Calculated properties

Within r²SCAN+rVV10, monoclinic NiP2 is found to have a formation energy from the elements of -0.42 eV/atom. Measurements on NiP2 (C2/c) find a formation enthalpy of -129 kJ/mol (powder, thermochemical tables).
Within r²SCAN+rVV10, NaGaO2 in Pnma is found to have a formation energy from the elements of -2.07 eV/atom.
Within r2SCAN meta-GGA, TaRbTeO6 in #74 is found to have a formation energy from the elements of -2.15 eV/atom.
Nb2In4Ga in P4/mbm was studied in r2SCAN meta-GGA, where its formation energy from the elements equals -0.19 eV/atom.
NiMgY2O6 in #148 was studied in r²SCAN+U, where its formation energy from the elements equals -2.81 eV/atom.
Hf2N2Te in P-3m1 was studied in r2SCAN meta-GGA, where its formation energy from the elements equals -1.65 eV/atom.
AcPb2Br2F5 in #12 was studied in r2SCAN meta-GGA, where its formation energy from the elements equals -2.90 eV/atom.
Within r2SCAN meta-GGA, CaGeO3 in #167 is found to have a formation energy from the elements of -2.46 eV/atom. As measured, CaGeO3 (triclinic, P-1) has a formation enthalpy of -1285.3 kJ/mol (298 K).
Pb3Al2Ti8N4 in #6 was studied in r2SCAN meta-GGA, where its formation energy from the elements equals -1.03 eV/atom.
PtBiTe in #156 was studied in r2SCAN meta-GGA, where its formation energy from the elements equals -0.36 eV/atom.
Within r2SCAN meta-GGA, BiY2N in #63 is found to have a formation energy from the elements of -1.39 eV/atom.
ZnK2Se2 in #72 was studied in r²SCAN+rVV10, where its formation energy from the elements equals -1.23 eV/atom.